DFT results

According to rev-vdW-DF2, Al<sub>2</sub>Ge<sub>4</sub>O<sub>11</sub> (P-1) (+1% uniaxial strain along [010]) has a mean electron mass of 0.43 electron masses.
According to r2SCAN, Heusler TiRu<sub>2</sub>Al has a density of states within about 0.2 eV of the Fermi level of 0.861 states/eV per atom and a mean Fermi velocity of 3.423 10⁵ m/s.
According to PBE, YCd<sub>4</sub>SbO<sub>4</sub> (P4/mmm) has a bulk modulus of 75 GPa.
At the PBE level, fcc Co (spins alternating (111) planes) shows a density of states within about 0.4 eV of the Fermi level of 2.296 states/eV per atom, a largest spin moment on one atom of 0.000 μB, a Drude plasma energy (mean over directions) of 7.862 eV, a resistivity times mean free path, ρλ (mean over directions) of 2.811 10⁻¹⁶ Ω m² and an energy relative to the ferromagnetic start of 176.9 meV per Co atom. Experimentally, Co (P63/mmc) has a plasma energy of 3.97 eV (Drude fit by eye to infrared optical constants) and a product of resistivity and mean free path of 12.2 10⁻¹⁶ Ω m² (film, by Fuchs' model, Fuchs-Sondheimer fit of resistivity against thickness). Experimentally, Co (cubic close-packed (fcc), nanocrystalline, Fm-3m) has an ordered moment of 1.8 μB (film, 21.6 nm, for Co, 300 K, SQUID magnetometry).
At the PBEsol level, Y<sub>2</sub>O<sub>2</sub>Te (I4/mmm) (+2% biaxial strain in the (001) plane, other dimensions held) shows a static permittivity of 30.
At the PBEsol level, SnSi<sub>3</sub>CGe<sub>3</sub> (Cm) (remark: doubtful: it includes the strain energy of another functional's geometry) shows an energy of formation of 0.2 eV per atom.
At the r2SCAN level, MnFePtNi (Pmmm) (+2.4% uniaxial strain along [100]) shows a net moment of 2.0 μB per atom.
At the PBE level, ordered Hf<sub>0.5</sub>Ti<sub>0.5</sub>N (P4/mmm) shows an energy of formation of -1.7 eV per atom.
According to rSCAN, an atomically thin sheet of RuPd<sub>4</sub>AlI<sub>2</sub> has a density of states within about 0.2 eV of the Fermi level of 0.707 states/eV per atom.
According to PW91, InGa<sub>5</sub>As<sub>6</sub> (Cm) (remark: doubtful: it includes the strain energy of another functional's geometry) has an energy of formation of -0.3 eV per atom.
At the PBEsol level, SnCrO<sub>5</sub> (Pm) shows a mean distance from the Cr site to its 6 nearest neighbours of 1.849 Å.
At the PBE level, TbTiFe<sub>11</sub>C (Imm2) shows a volume of 12 Å³ per atom.
According to GFN1-xTB (tight binding), HfSi<sub>5</sub>N<sub>8</sub> (Pm) (+3.6% biaxial strain in the (001) plane, other dimensions held) (remark: doubtful) has a mean electron mass of 5.34 electron masses.
According to PBE0@PBE, ordered Ge<sub>0.5</sub>Si<sub>0.5</sub>O<sub>2</sub> (I4<sub>1</sub>md) has a theoretical band gap of 5.8 eV.
At the PW91 level, Si<sub>3</sub>GeSn<sub>2</sub> (Imm2) (+1.5% biaxial strain in the (001) plane, other dimensions held) shows a theoretical band gap of 0.2 eV.
At the r2SCAN+SOC level, NbMoS4 (P-6m2) (+4.5% biaxial strain in the (0001) plane, other dimensions held) shows a density of states within about 0.2 eV of the Fermi level of 0.483 states/eV per atom.
At the PBE level, Pb2ZrTiO6 (P4mm) (remark: doubtful: it includes the strain energy of another functional's geometry) shows an energy relative to the Amm2 structure of -14.18 meV/atom.
According to BLYP, InBAlN<sub>3</sub> (P3m1) has a theoretical smallest direct gap of 0.518 eV.
According to PET-MAD-S 1.6 (machine-learned potential), Hf<sub>3</sub>Al<sub>3</sub>C<sub>5</sub> (P6<sub>3</sub>/mmc) (-0.5% biaxial strain in the (0001) plane) has an energy relative to the unstrained cell of 0.830 meV/atom and a mean in-plane stress, positive in tension of -2.340 GPa.
At the r2SCAN level, Li<sub>5</sub>PS<sub>4</sub>Cl<sub>2</sub> (Amm2) shows a hole mass (harmonic mean over directions) of 1.470 m_e.
According to LDA, Fe<sub>4</sub>CoPtNi<sub>2</sub> (P4mm) has a net moment of 1.8 μB per atom.
At the PBE level, FeNi<sub>2</sub>Pt (Pmmm) shows a volume of 12 Å³ per atom.
At the PBE level, Mo<sub>6</sub>C<sub>5</sub> (C2/m) (+0.8% biaxial strain in the (001) plane) shows a density of states within about 0.4 eV of the Fermi level of 0.605 states/eV per atom, an energy relative to the unstrained cell of 1.406 meV/atom and a mean in-plane stress, positive in tension of 2.448 GPa.
At the SCAN level, SnPbSi<sub>6</sub> (R3m) (remark: doubtful: it includes the strain energy of another functional's geometry) shows an energy of formation of 0.2 eV per atom.
At the PBEsol level, a sheet of Bi2SSeTe (+0.75% biaxial strain in its plane) (remark: without LO-TO splitting) shows a top optical phonon of 224 cm⁻¹.
According to rev-vdW-DF2, Re2SeTe3 (P3m1) has a density of states within about 0.2 eV of the Fermi level of 0.976 states/eV per atom, a spin polarisation near the Fermi level of 8.17 % and a largest spin moment on one atom of 0.386 μB.
According to PBE, Nb<sub>3</sub>As (Pm-3n) (+2.25% shear strain between [001] and [110]) (remark: doubtful) has a density of states within about 0.2 eV of the Fermi level of 0.468 states/eV per atom.
At the PBE level, Ba2CuS3 (P-6) shows a volume of 36 Å³ per atom.
At the PBE level, Na2LiSc3S6 (P2/m) shows an energy of formation of -1.6 eV per atom.
At the PBE level, LiBeP (P4/nmm) (+1.5% biaxial strain in the (001) plane) (remark: without LO-TO splitting) shows a top optical phonon of 606 cm⁻¹.
At the PBE level, ZrO<sub>2</sub> (P4<sub>2</sub>/nmc) shows a volume of 12 Å³ per atom. Experiment gives it a volume of 11.16 Å³/atom (diffraction).
At the GW (G0W0 from PBE) level, cubic BP (-4.5% biaxial strain in the (111) plane) shows a theoretical band gap of 1.3 eV. In the lab, unstrained BP (adamantine, F-43m) shows a band gap of 2.0 eV (300 K).